Calculated properties

PBEsol predicts that NbMo (space group Cmmm, no. 65) has a longitudinal sound velocity vl (polycrystalline) of 5.941 km s⁻¹, a polycrystalline shear wave velocity of 2.902 km s⁻¹ and a Debye temperature derived from elastic moduli of 383.0 K. Experimentally, Nb0.5Mo0.5 (alloy, bcc, Im-3m) has a Debye temperature of 380 K (calorimetric).
LDA predicts that cubic magnesium stannide has a longitudinal sound velocity vl (polycrystalline) of 4.827 km s⁻¹, a polycrystalline shear wave velocity of 2.835 km s⁻¹ and a Debye temperature derived from elastic moduli of 321.2 K. As measured, it has a Debye temperature of 240 K (300 K).
MACE-MPA-0 (machine-learned potential) gives cesium hexabromostannate (space group Fm-3m, no. 225) (in the unit cell of Cs2SnI6) a longitudinal sound velocity vl (polycrystalline) of 1.179 km s⁻¹, a polycrystalline shear wave velocity of 0.718 km s⁻¹ and a Debye temperature derived from elastic moduli of 64.84 K.
PBE predicts that galena (PbS) (space group Fm-3m) (started as rocksalt) has a longitudinal sound velocity vl (polycrystalline) of 3.535 km s⁻¹, a polycrystalline shear wave velocity of 2.011 km s⁻¹ and a Debye temperature derived from elastic moduli of 220.4 K. In experiments on it, the longitudinal speed of sound is 4080 m/s (cubic, 298 K), the transverse speed of sound is 1900 m/s (300 K, ultrasonic pulse-echo) and the Debye temperature is 229 K (rock salt, 300 K).
PET-MAD-S 1.6 (machine-learned potential) gives ordered In0.5Ga0.5Sb (space group Ima2, no. 46) a longitudinal sound velocity vl (polycrystalline) of 3.692 km s⁻¹, a polycrystalline shear wave velocity of 2.070 km s⁻¹ and a Debye temperature derived from elastic moduli of 216.1 K.
PBEsol predicts that ordered GaP0.75As0.25 (space group Cm, no. 8) has a longitudinal sound velocity vl (polycrystalline) of 5.752 km s⁻¹, a polycrystalline shear wave velocity of 3.358 km s⁻¹ and a Debye temperature derived from elastic moduli of 403.8 K.
PBE predicts that rock-salt germanium selenide (space group Fm-3m, no. 225) has a longitudinal sound velocity vl (polycrystalline) of 4.581 km s⁻¹, a polycrystalline shear wave velocity of 2.818 km s⁻¹ and a Debye temperature derived from elastic moduli of 326.9 K.
MACE-MPA-0 (machine-learned potential) gives cubic perovskite barium ruthenate (space group Pm-3m, no. 221) (at a pressure of 4 GPa) a longitudinal sound velocity vl (polycrystalline) of 6.099 km s⁻¹, a polycrystalline shear wave velocity of 3.035 km s⁻¹ and a Debye temperature derived from elastic moduli of 430.1 K.
PBEsol gives ordered AlAs0.5Sb0.5 (space group Pmn2_1, no. 31) a longitudinal sound velocity vl (polycrystalline) of 5.145 km s⁻¹, a polycrystalline shear wave velocity of 2.885 km s⁻¹ and a Debye temperature derived from elastic moduli of 322.9 K.
MACE-MPA-0 (machine-learned potential) predicts that cubic BaVO3 has a longitudinal sound velocity vl (polycrystalline) of 6.520 km s⁻¹, a polycrystalline shear wave velocity of 3.383 km s⁻¹ and a Debye temperature derived from elastic moduli of 481.0 K.
PET-OMat-S (machine-learned potential) gives TaCo3 (space group Pm-3m, no. 221) (in the unit cell of FeCo3) a longitudinal sound velocity vl (polycrystalline) of 6.513 km s⁻¹, a polycrystalline shear wave velocity of 3.497 km s⁻¹ and a Debye temperature derived from elastic moduli of 521.8 K.
LDA predicts that rock-salt indium phosphide (space group Fm-3m, no. 225) has a longitudinal sound velocity vl (polycrystalline) of 4.839 km s⁻¹, a polycrystalline shear wave velocity of 2.558 km s⁻¹ and a Debye temperature derived from elastic moduli of 313.5 K. Measurements on InP (F-43m) find a transverse speed of sound of 3.1 km/s. Measurements on InP (zincblende, F-43m) find a longitudinal speed of sound of 5.13 km/s (300 K) and a Debye temperature of 321 K (0 K).
ADP (force field) gives nickel a longitudinal sound velocity vl (polycrystalline) of 5.745 km s⁻¹, a polycrystalline shear wave velocity of 3.090 km s⁻¹ and a Debye temperature derived from elastic moduli of 463.2 K. Experiment gives Ni (Fm-3m) a longitudinal speed of sound of 5777 m/s (fcc, polycrystal), a transverse speed of sound of 3 km/s (approximate) and a Debye temperature of 375 K (coarse-grained).
r2SCAN predicts that InAlSb2 (space group P-4m2) has a longitudinal sound velocity vl (polycrystalline) of 4.142 km s⁻¹, a polycrystalline shear wave velocity of 2.336 km s⁻¹ and a Debye temperature derived from elastic moduli of 243.1 K.
PET-OMat-S (machine-learned potential) gives CoPtNi6 (space group Fm-3m, no. 225) a longitudinal sound velocity vl (polycrystalline) of 5.455 km s⁻¹, a polycrystalline shear wave velocity of 2.948 km s⁻¹ and a Debye temperature derived from elastic moduli of 433.9 K.
PET-OMat-S (machine-learned potential) predicts that Pt3Au (space group Pm-3m, no. 221) has a longitudinal sound velocity vl (polycrystalline) of 3.564 km s⁻¹, a polycrystalline shear wave velocity of 1.383 km s⁻¹ and a Debye temperature derived from elastic moduli of 184.7 K.
MACE-MPA-0 (machine-learned potential) predicts that HfTa3C4 (space group Pm-3m, no. 221) (in the unit cell of Ta3NbC4) has a longitudinal sound velocity vl (polycrystalline) of 7.035 km s⁻¹, a polycrystalline shear wave velocity of 4.106 km s⁻¹ and a Debye temperature derived from elastic moduli of 605.1 K.
PBEsol gives HfRu (space group Pm-3m, no. 221) (in the unit cell of HfCo) a longitudinal sound velocity vl (polycrystalline) of 5.630 km s⁻¹, a polycrystalline shear wave velocity of 2.934 km s⁻¹ and a Debye temperature derived from elastic moduli of 396.6 K.
LDA predicts that rock-salt tin selenide has a longitudinal sound velocity vl (polycrystalline) of 4.085 km s⁻¹, a polycrystalline shear wave velocity of 2.331 km s⁻¹ and a Debye temperature derived from elastic moduli of 261.9 K. Measurements on SnSe (Pnma) find a transverse speed of sound of 1250 m/s (ultrasonic pulse echo) and a Debye temperature of 189 K (polycrystal, calorimetric, T^3 term of the low-temperature heat capacity). Measurements on SnSe (α, Pnma) find a longitudinal speed of sound of 2717 m/s, or 2.717 km/s.
PET-OMat-S+D3(BJ) (machine-learned potential) predicts that Cd2V2O7 (space group Fd-3m) has a longitudinal sound velocity vl (polycrystalline) of 7.092 km s⁻¹, a polycrystalline shear wave velocity of 3.916 km s⁻¹ and a Debye temperature derived from elastic moduli of 576.2 K.
PBEsol predicts that β-HgS (space group F-43m) has a longitudinal sound velocity vl (polycrystalline) of 3.272 km s⁻¹, a polycrystalline shear wave velocity of 1.435 km s⁻¹ and a Debye temperature derived from elastic moduli of 163.6 K. Experiment gives HgS (cinnabar, P3121) a longitudinal speed of sound of 2.4 km/s and a transverse speed of sound of 1.27 km/s. Experiment gives HgS (phase not stated) a Debye temperature of 152 K (calorimetric, extrapolated to 0 K).
PET-OMat-S (machine-learned potential) predicts that indium antimonide (in the unit cell of GaSb) has a longitudinal sound velocity vl (polycrystalline) of 3.776 km s⁻¹, a polycrystalline shear wave velocity of 1.050 km s⁻¹ and a Debye temperature derived from elastic moduli of 114.7 K. In experiments on unstrained InSb (zincblende, F-43m), the Debye temperature is 203 K (300 K).
GFN1-xTB (tight binding) predicts that hexagonal diamond silicon (space group P6_3/mmc, no. 194) has a longitudinal sound velocity vl (polycrystalline) of 8.211 km s⁻¹, a polycrystalline shear wave velocity of 4.603 km s⁻¹ and a Debye temperature derived from elastic moduli of 544.1 K. In the lab, Si (Fd-3m) shows a transverse speed of sound of 5.33 km/s. In the lab, Si (diamond structure, Fd-3m) shows a longitudinal speed of sound of 8433 m/s. In the lab, Si (phase not stated) shows a Debye temperature of 645 K (listed as high-temperature value).
SevenNet-0 (machine-learned potential) gives TiNbFe4 (space group F-43m, no. 216) a longitudinal sound velocity vl (polycrystalline) of 5.174 km s⁻¹, a polycrystalline shear wave velocity of 2.612 km s⁻¹ and a Debye temperature derived from elastic moduli of 371.0 K.